DFT results

compound & space group & system & theory & remark & result & experiment \\
\hline
Ti & P6/mmm & - & SCAN+rVV10 & - & mean atomic volume 16.9 Å³ per atom & Ti (P63/mmc): volume = 17.66 Å³/atom (diffraction) \\
triclinic C$_{12}$H$_4$I$_4$O$_2$S$_4$ & P-1 & - & r²SCAN+D3(BJ) & - & formation energy from the elements 0.02 eV atom⁻¹ & - \\
orthorhombic KAgO$_2$ & Pmmm & - & HSE12 & - & calculated bandgap 2.82 eV & - \\
C6HCl2N3O6 & C2 & - & r²SCAN+D3(BJ) & doubtful & direction-averaged hole mass m$_h$ (harmonic mean) 6.694 mₑ & - \\
orthorhombic Au$_6$CdAs & Pmm2 & - & PET-OMat-S (machine-learned potential) & - & lowest optical-branch frequency at the BZ center (negative for an imaginary mode) -51.31 cm⁻¹ & - \\
trigonal Al$_3$B$_3$As$_4$Sb$_2$ & P3m1 & - & mTASK & - & calculated bandgap 0.00 eV & - \\
cubic PdPt$_3$Sn$_8$ & Pm-3m & - & r²SCAN & - & reflectivity at 589 nm 62.71 %; imaginary part of the refractive index at 589 nm 3.943; imaginary part of the refractive index at 193 nm 2.361 & - \\
silver fluoride & - & sheet, biaxial strain ε$_∥$ = +2% & LAK & - & calculated bandgap 0.72 eV & - \\
alpha-tin selenide & Pnma & sheared by +2.4% between the [100] and [010] axes & DD-RSH-CAM & - & strong-absorption onset (α = 10 μm⁻¹) 1.615 eV; reflectivity at 589 nm 47.51 %; refractive index at a wavelength of 589 nm 4.891; imaginary part of the refractive index at 589 nm 1.601; refractive index at a wavelength of 193 nm 1.018; imaginary part of the refractive index at 193 nm 2.336 & unstrained SnSe (orthorhombic distorted rock salt, Pnma): refractive index = 3.9 (300 K) \\
trigonal In$_6$P$_3$AsSb$_2$ & P3m1 & -1% strain applied along the [0001] axis & GGA-PBEsol & - & mean atomic volume 28.7 Å³ per atom & - \\
hexagonal V$_3$Nb$_3$Ge$_2$Si & P-62m & magnetic ordering: ferromagnetic & LAK & - & calculated bandgap 0.00 eV & - \\
cubic MgZrPdHg & F-43m & - & WC & - & formation energy from the elements -0.50 eV atom⁻¹ & - \\
Be2Si2P3Bi & C2 & - & PET-OMAD-S (machine-learned potential) & - & mean atomic volume 18.5 Å³ per atom & - \\
perovskite cadmium titanate & Pnma & +0.8% strain applied along the [001] axis & evGW0@r²SCAN & - & calculated smallest direct gap 3.867 eV; median energy of optical transitions 7.119 eV & unstrained CdTiO3 (Pnma): band gap = 2.8 eV (powder, diffuse reflectance) \\
orthorhombic Co$_5$Ni$_3$ & Cmmm & - & EAM (force field) & - & mean atomic volume 11.1 Å³ per atom & - \\
Ba6TiO8 & Fm-3m & - & HSE & - & calculated bandgap 3.37 eV & - \\
rhombohedral La$_4$ZnAg$_2$Ga & R3m & R3m chemical order, 75% hetero-pairs & BEEF-vdW & doubtful: it includes the strain energy of another functional's geometry & formation energy from the elements -0.37 eV atom⁻¹ & - \\
tetragonal bismuth oxytelluride & I4/mmm & sheared by +1.5% between the [100] and [001] axes & r²SCAN-L & - & energy relative to the unstrained structure 0.273 meV/atom; shearing stress 0.361 GPa & - \\
Zr3Ni4 & I4/mmm & - & MACE-MPA-0 (machine-learned potential) & - & formation energy from the elements -0.32 eV atom⁻¹ & - \\
ZrCrIr6 & P4/mmm & - & MACE-MPA-0 (machine-learned potential) & - & formation energy from the elements -0.44 eV atom⁻¹ & - \\
tetragonal YVSe$_4$ & I4$_1$/a & - & HSE & - & calculated smallest direct gap 0.939 eV; direction-averaged hole mass m$_h$ (harmonic mean) 1.234 mₑ & - \\
trigonal Mg$_3$HfCo$_8$ & P3m1 & - & vdW-DF & doubtful: it includes the strain energy of another functional's geometry & formation energy from the elements -0.12 eV atom⁻¹ & - \\
cubic Cu$_7$Ag & Fm-3m & - & LDA+SOC & - & isotropic Poisson ratio (VRH) 0.345; polycrystalline longitudinal sound velocity 5.144 km/s; transverse elastic wave velocity in the polycrystal 2.500 km/s; Debye temperature from elastic constants 369.5 K & - \\
tetragonal Sr$_4$ZnCdPb$_4$O$_2$S$_{12}$ & P-4 & - & TM & doubtful: it includes the strain energy of another functional's geometry & formation energy from the elements -1.04 eV atom⁻¹ & - \\
tetragonal Sc$_4$Pt$_3$Zn & P4/mmm & under biaxial strain of +0.8% in the (001) plane & GGA-PBEsol & doubtful & energy relative to the unstrained structure 1.345 meV/atom & - \\
tetragonal WMn$_2$Ge & P4/mmm & +2.25% biaxial strain parallel to (001), zero out-of-plane strain & r²SCAN & - & calculated bandgap 0.00 eV & - \\
trigonal Mg$_3$S$_2$Te & P-3m1 & - & evGW0@r²SCAN & - & calculated smallest direct gap 2.404 eV & - \\
tetragonal FePt$_2$Ag & P4/mmm & lattice fixed to that of FePt$_2$Zn & r²SCAN & - & magnetic moment 1.02 μ_B/atom & - \\
orthorhombic Ta$_3$Nb$_2$C$_5$ & Immm & under biaxial strain of +0.75% in the (010) plane & HSE & - & density of states N(E) averaged over approximately E$_F$ ± 0.2 eV 0.285 states/eV per atom & - \\
monoclinic WIr$_3$Co$_2$ & C2/m & -2.25% strain applied along the [001] axis & PBEsol+DMFT & - & calculated bandgap 0.00 eV & - \\
tetragonal Mo$_3$Cr$_2$ & P4/mmm & - & PET-OMat-S (machine-learned potential) & - & Voigt–Reuss–Hill shear modulus 103.8 GPa; Young's modulus (Voigt–Reuss–Hill average) 271.6 GPa; single-crystal elastic constant C11 418.9 GPa; single-crystal elastic constant C12 140.0 GPa; single-crystal elastic constant C13 144.4 GPa; single-crystal elastic constant C33 422.4 GPa & - \\
cubic Tl$_2$RhF$_6$ & Fm-3m & uniaxial [110] strain of -3%, laterally clamped & PBEsol+DMFT & - & largest lasting magnetic moment of any d shell in the paramagnetic regime 0.042 Bohr magnetons; largest unscreened (instantaneous) d-shell local moment 0.929 Bohr magnetons; quasiparticle mass enhancement 1.007 & - \\